Formula & Symmetry & System & Theory & Remark & Result & observed \\
\hline
NiNb2 & No. 140 & Zr substitutional on Nb, sublattice concentration 1/16 & MACE-MPA-0 (machine-learned potential) & - & substitution energy E_sub -0.1 eV & - \\
AlCd2AgO4 & No. 121 & (100) slab, t_film = 12.6 Å & SG4 & - & ionisation energy 6.3 eV & - \\
trirutile Ta2NiO6 & - & Ge substitutional on Ni, sublattice concentration 1/4 & PBEsol & doubtful & substitution energy E_sub -0.3 eV & - \\
Hf4C3 & No. 166 & - & rVV10 & doubtful: it includes the strain energy of another functional's geometry & formation energy from the elements -0.8 eV/atom & - \\
T-NbYO4 & - & - & PBEsol & - & atomic volume 12 Å3/atom & NbYO4 (C2/c): volume = 12.22 Å³/atom (diffraction) \\
RhIrLaAs2 & No. 129 & (100) slab, t_film = 8.6 Å & vdW-DF-cx & doubtful: it includes the strain energy of another functional's geometry & surface energy σ 1.3 J m⁻² & - \\
Sr2Ag2Ge & C2/c & (010) surface, 11.9 Å film & r2SCAN & - & work function 3.0 eV & - \\
Ru12W & No. 204 & (001) slab, t_film = 10.7 Å & r2SCAN & - & average nearest-neighbor distance 2.507 Å; film thickness measured between the outermost atomic centers 9.437 Å; minimum nearest-neighbour distance 2.434 Å & - \\
2H-CuYO2 & No. 194 & Cd substitutional on Y, sublattice concentration 1/8 & r2SCAN & - & a 3.513 Å; unit cell dimension c 11.43 Å; avg. dopant–NN distance (6 neighbors) 2.348 Å; volume change per atom -0.263 % & - \\
Ti3Ta5C8 & No. 160 & - & HISS & - & density of electronic states g(E) within roughly 0.4 eV on either side of the Fermi level 0.222 states/eV per atom & - \\
Te4O9 & No. 148 & Pd substitutional on Te (6-fold site), sublattice concentration 1/8 & LDA & doubtful: the moment doesn't fit the electron count, so bands are partly filled on this k-mesh & total magnetic moment per cell 0.531 μ_B; largest single-site spin moment (m_max) 0.088 μ_B & - \\
CoI2O6 & No. 4 & (001) slab, t_film = 9.3 Å & LDA+U & - & electron affinity χ 3.8 eV & - \\